Computed values

r2SCAN meta-GGA run on cubic BaZrO3 in Pm-3m, -0.8% uniaxial strain along [111] finished: theoretical smallest direct gap = 3.968 eV; vs expt.: unstrained BaZrO3 (cubic perovskite, Pm-3m): smallest direct gap = 4.86 eV (UV-visible transmittance)
DFT (PBE) run on NiAl7 in #65, -1% uniaxial strain parallel to [100] finished: lattice constant a = 7.594 Å, lattice constant b = 11.68 Å, lattice constant c = 2.781 Å, density = 3.333 g/cm³, mean distance to the nearest neighbour = 2.624 Å, shortest distance from Al to its first shell of neighbours = 2.570 Å
DFT (PBE) run on WGeSi in #107, ε_biax = -0.75% in the (001) plane finished: lattice constant a = 3.261 Å, lattice constant c = 8.108 Å, density = 10.96 g/cm³, mean distance to the nearest neighbour = 2.644 Å, shortest distance from Ge to its first shell of neighbours = 2.656 Å, longest distance from Ge to its first shell of neighbours = 2.696 Å
HSE06 hybrid DFT run on Cu2SnGeO6 in #146 finished: net magnetic moment = 0.20 μB/atom
r2SCAN meta-GGA run on AlInGa2O6 in #164, ε_biax = -0.75% in the (10-10) plane (remark: doubtful: it includes the strain energy of another functional's geometry) finished: energy relative to the unstrained cell = -1.343 meV/atom
DFT (PBE) run on MgSc2FeSn3 in #62 finished: net magnetic moment = 0.00 μB/atom
DFT (PBE) run on cubic perovskite PbGeO3 finished: volume = 12.1 Å³/atom; vs expt.: PbGeO3 (R-3): volume = 17.08 Å³/atom (293 K, diffraction)
DFT (PBEsol) run on NaY2CuS4 in #63 finished: longest distance from Y to its first shell of neighbours = 2.741 Å
WC run on Mg3ZnO4 in Pm-3m (remark: doubtful: it includes the strain energy of another functional's geometry) finished: energy relative to the R-3m structure = -5.14 meV/atom
PBE+U run on GdWFe11 in #44 finished: formation energy = -0.01 eV/atom
HSE06@PBE run on SnSSe, two-dimensional crystal finished: theoretical band gap = 0.75 eV
PBE0 run on CoSbS in #198, -1.5% uniaxial strain parallel to [001] (remark: doubtful: the step to a band edge, which was taken from another method's bands, may not hold here) finished: theoretical smallest direct gap = 2.237 eV; vs expt.: unstrained CoSbS (pararammelsbergite type, Pbca): band gap = 0.5 eV (thermal gap, from data above 600 K, resistivity vs temperature)
DFT (PBEsol) run on CuGa5S8 in P-42m finished: volume = 20.4 Å³/atom
DFT (PBE) run on DyFe6Si6 in #191 finished: formation energy = -0.47 eV/atom
PBE+D3(BJ) run on beta-In2Se3 finished: formation energy = -0.50 eV/atom; vs expt.: In2Se3 (phase not stated): formation enthalpy = -82 kcal/mol (298 K)
DFT (PBE) run on TaTi2SnSe8 in #10, 2 GPa (remark: doubtful) finished: density of states within about 0.4 eV of the Fermi level = 0.355 states/eV per atom
DFT (PBEsol) run on VPtS4 in P-3m1 finished: density of states within about 0.2 eV of the Fermi level = 0.348 states/eV per atom, spin polarisation near the Fermi level = 71.09 %, largest spin moment on one atom = 1.431 μB
DFT-LDA run on ordered Hf0.5Ti0.5Si2 in #38 finished: density of states within about 0.2 eV of the Fermi level = 0.225 states/eV per atom
r2SCAN meta-GGA run on β-quartz GeO2 finished: volume = 16.3 Å³/atom; vs expt.: GeO2 (P42/mnm): volume = 9.23 Å³/atom (diffraction)
DFT-LDA run on V2Pt3SSe9 in #156, shear strain of +2.25% between the [0001] and [1-100] directions finished: net magnetic moment = 0.17 μB/atom
revPBE run on LiZn2 in #191 finished: lowest optical phonon at the zone centre (negative if imaginary) = -81.13 cm⁻¹
r2SCAN meta-GGA run on CaPbRu2O6 in #121 (remark: doubtful: it includes the strain energy of another functional's geometry) finished: formation energy = -1.61 eV/atom
DFT (PBE) run on Mo2Re2S7Se in P3m1 finished: density of states within about 0.4 eV of the Fermi level = 0.440 states/eV per atom
SCAN run on CoB in #62, 10 GPa finished: theoretical band gap = 0.00 eV; vs expt.: CoB (Pnma) at ambient pressure: band gap = 0 eV (a metal, no gap)
r2SCAN meta-GGA run on Au3Cu3Sn2 in #38 finished: lattice constant a = 4.312 Å, lattice constant b = 6.165 Å, lattice constant c = 10.26 Å, density = 12.41 g/cm³, mean distance to the nearest neighbour = 2.653 Å, shortest distance from Sn to its first shell of neighbours = 2.728 Å
r2SCAN meta-GGA run on LaSO in #64, biaxially strained by -2.25% in the (001) plane, cell otherwise fixed finished: energy relative to the unstrained cell = 14.39 meV/atom, mean in-plane stress, positive in tension = -5.316 GPa
DFT-LDA run on Sn2HfTe4Se2, two-dimensional crystal (remark: doubtful) finished: work function = 5.55 eV
r²SCAN+D3(BJ) run on HfPtS2Se2 in #156, +2% uniaxial strain parallel to [1-100] finished: hole mass (harmonic mean over directions) = 1.315 m_e, energy relative to the unstrained cell = 3.751 meV/atom, uniaxial stress, positive in tension = 2.743 GPa
DFT (PBE) run on NaCu7O4 in C2/m, +1.5% shear strain between [010] and [001] finished: mean electron effective mass = 1.43 m_e
DFT (PBEsol) run on PbSi5 in #156 finished: lattice constant a = 3.989 Å, lattice constant c = 9.888 Å, density = 4.236 g/cm³, mean distance to the nearest neighbour = 2.394 Å, shortest distance from Si to its first shell of neighbours = 2.336 Å, longest distance from Si to its first shell of neighbours = 2.649 Å
MACE-MPA-0 (machine-learned potential) run on Co4NiSi10 in #12 finished: shear modulus (Hill average) = 70.56 GPa, Young's modulus (Hill average) = 188.5 GPa
MACE-MPA-0 (machine-learned potential) run on Mo2CrN3 in R-3c finished: shear modulus (Hill average) = 168.5 GPa, Young's modulus (Hill average) = 437.2 GPa, energy relative to the R-3 order = 18.55 meV/atom, Poisson's ratio (Hill average) = 0.297, longitudinal speed of sound in a polycrystal = 8.343 km/s, transverse speed of sound in a polycrystal = 4.484 km/s